First-principles data

Calculations on Ge substituting for Al in AgAlSiO4 (I-4) (1 in 5) with DFT-PBEsol yield a calculated largest eigenvalue gap in the neighborhood of the Fermi level of 1.828 eV and a calculated occupied-unoccupied gap of 0.000 eV.
Calculations on a neutral Mg vacancy in MgV2O6 (C2/m) (54-atom cell) with r²SCANh yield a calculated largest eigenvalue gap in the neighborhood of the Fermi level of 2.462 eV, a calculated occupied-unoccupied gap of 0.288 eV, a net spin magnetization integrated over the cell of 2 μ_B and a largest on-site spin moment of 0.561 μ_B.
With DD-r²SCANH, we obtain for Be substituting for Ge in Ag2GeS3 (Cm) (1 in 6) a calculated largest eigenvalue gap in the neighborhood of the Fermi level of 1.124 eV and a largest on-site spin moment of 0.229 μ_B. Experiment gives Ag2GeS3 (Cmc21) an optical gap of 2.04 eV (extrapolated as for an indirect gap, at an unstated temperature, by diffuse reflectance, on a polycrystalline sample).
Calculations on Ba3W2O9 (R-3c) with r²SCANh yield a calculated largest eigenvalue gap in the neighborhood of the Fermi level of 4.825 eV and a calculated occupied-unoccupied gap of 4.825 eV.
Calculations on a substitutional Bi impurity at the Nb site in NbAlBa2O6 (Fm-3m) (1 out of 4) with r²SCAN+D3(BJ)-ATM yield a calculated largest eigenvalue gap in the neighborhood of the Fermi level of 2.255 eV and a calculated occupied-unoccupied gap of 2.255 eV.
With DFT-HSE06, we obtain for a neutral vacancy on the S sublattice (site 7 of 8) in ZnHg3Cd4S8 (Pm) (periodic cell with 32 atoms) a calculated largest eigenvalue gap in the neighborhood of the Fermi level of 1.885 eV and a calculated occupied-unoccupied gap of 1.885 eV.
With mTASK, we obtain for a substitutional Ca impurity at the Ba site (8-fold site) in Zr2Ba2O5 (P4/mmm) (1 out of 8) a calculated largest eigenvalue gap in the neighborhood of the Fermi level of 2.428 eV.
Calculations on a substitutional Br impurity at the Cl site in Ba4As2ClI (P2/m) (1 out of 4) with evGW0@r²SCAN yield a calculated largest eigenvalue gap in the neighborhood of the Fermi level of 2.053 eV and a calculated occupied-unoccupied gap of 2.053 eV.
With r²SCAN+D4, we obtain for a substitutional Al impurity at the Hg site (site 2 of 2) in ordered Hg0.25Zn0.75Se (Cm) (dopant: Al, 25%) a calculated largest eigenvalue gap in the neighborhood of the Fermi level of 1.181 eV and a calculated occupied-unoccupied gap of 0.000 eV.
Calculations on P2WO8 (P-1) with MS0 yield a calculated largest eigenvalue gap in the neighborhood of the Fermi level of 2.449 eV and a calculated occupied-unoccupied gap of 2.449 eV.
With DFT-r2SCAN, we obtain for CoMnTiGe (F-43m) a calculated largest eigenvalue gap in the neighborhood of the Fermi level of 0.324 eV and a calculated occupied-unoccupied gap of 0.324 eV.
Calculations on Na substituting for Ca (4-fold site) in CaHfO3 (Cmcm) (1 in 8) with DFT-HSE06 yield a calculated largest eigenvalue gap in the neighborhood of the Fermi level of 5.646 eV and a calculated occupied-unoccupied gap of 0.000 eV.
With DFT-PBEsol, we obtain for a substitutional Al impurity at the In site (site 4 of 4) in In6P5As (Pmm2) (1 out of 12) a calculated largest eigenvalue gap in the neighborhood of the Fermi level of 0.589 eV and a calculated occupied-unoccupied gap of 0.589 eV.
With vdW-DF2, we obtain for a neutral vacancy on the As sublattice (site 1 of 3) in Al5GaPAs5 (R3) (periodic cell with 24 atoms) (remark: doubtful) a calculated largest eigenvalue gap in the neighborhood of the Fermi level of 0.634 eV.
Calculations on ordered AlP0.5Sb0.5 (R3m) with DFT-HSE06 yield a calculated largest eigenvalue gap in the neighborhood of the Fermi level of 1.035 eV and a calculated occupied-unoccupied gap of 1.035 eV.
With PBE0, we obtain for ZrS2 (P63mc) a calculated largest eigenvalue gap in the neighborhood of the Fermi level of 2.443 eV and a calculated occupied-unoccupied gap of 2.443 eV. Experiment gives ZrS2 (P-3m1) a band gap of 1.7 eV.